First-principles data

## Sb₂S₃ (space group R-3c, #167), constrained to the Sb₂Se₃ lattice
GGA-PBEsol results
calculated Eg: 0.5 eV
observed: unstrained Sb2S3 (orthorhombic stibnite, Pnma): band gap 1.7 eV (single crystal, optical absorption)